Simulation summary

trigonal Sc6GaB2Al3N12 [P31m] | PBE (remark: doubtful: it includes the strain energy of another functional's geometry) | formation energy -1.19 eV per atom
orthorhombic VTaNbC3 [Imm2] | PET-OMat-S (machine-learned potential) | formation energy -0.51 eV per atom
tetragonal YAl3N4 [I4/mmm] | r2SCAN (remark: doubtful: it includes the strain energy of another functional's geometry) | formation energy -1.28 eV per atom
Na2AgCu3Cl6 [P31m] | PET-OMat-S (machine-learned potential) | formation energy -0.96 eV per atom
monoclinic HfNbS4 [P2/m], sheet, 1-layer slab | LDA (remark: doubtful: it includes the strain energy of another functional's geometry) | formation energy -1.36 eV per atom
monoclinic ZrSnS2Se2 [P2/m], sheet, 1-layer slab | PBE+D3(BJ) | formation energy -0.83 eV per atom
orthorhombic LaSO [Cmce] | PBE | formation energy -2.66 eV per atom
tetragonal TiNbRu2 [P4/mmm] | MACE-MPA-0 (machine-learned potential) | formation energy -0.49 eV per atom
rhombohedral Cd8Se4TeS3 [R3m] | PET-OMAD-S (machine-learned potential) | formation energy -0.55 eV per atom
monoclinic Sn2GeCSi4O16 [C2] | LDA (remark: doubtful: it includes the strain energy of another functional's geometry) | formation energy -2.30 eV per atom
MoReSe4 [Cm], sheet, 1 layer | LDA (remark: doubtful: it includes the strain energy of another functional's geometry) | formation energy -0.39 eV per atom
HfTa2Mo3C6 [Pm] | LDA (remark: doubtful: it includes the strain energy of another functional's geometry) | formation energy -0.37 eV per atom
HfSn2Te3S2Se, sheet | PET-OMat-S (machine-learned potential) | formation energy -0.54 eV per atom
orthorhombic TiAl2 [Cmmm] | RPBE (remark: doubtful: it includes the strain energy of another functional's geometry) | formation energy -0.43 eV per atom
monoclinic AgInCl4 [C2/m] | revTPSS (remark: doubtful: it includes the strain energy of another functional's geometry) | formation energy -0.86 eV per atom
rhombohedral YScAl2N4 [R-3m] | PBE (remark: doubtful: it includes the strain energy of another functional's geometry) | formation energy -1.39 eV per atom
tetragonal ZrCrRu2 [P4/mmm] | PET-OMat-S (machine-learned potential) | formation energy -0.13 eV per atom
monoclinic Al7InP3As2Sb3 [Pm] | r2SCAN | formation energy -0.44 eV per atom
orthorhombic platinum monosilicide [Pnma] | PBE (remark: doubtful: it includes the strain energy of another functional's geometry) | formation energy -0.62 eV per atom [experiment: formation enthalpy -120 kJ/mol (298.15 K)]
monoclinic TaZrSe4 [C2/c] | optB88-vdW (remark: doubtful: it includes the strain energy of another functional's geometry) | formation energy -1.10 eV per atom
B2 NiAl [Pm-3m] | PBE (remark: doubtful: it includes the strain energy of another functional's geometry) | formation energy -0.66 eV per atom [experiment: formation enthalpy -120 kJ/mol (B2)]
B2 ScRu [Pm-3m] | r2SCAN (remark: doubtful: it includes the strain energy of another functional's geometry) | formation energy -0.55 eV per atom [experiment: formation enthalpy -89 kJ/mol (powder, direct synthesis calorimetry)]
cubic Li2AgAl [F-43m] | rSCAN (remark: doubtful: it includes the strain energy of another functional's geometry) | formation energy -0.24 eV per atom
rhombohedral PbSnSSe [R3m] | PET-OMat-S (machine-learned potential) | formation energy -0.49 eV per atom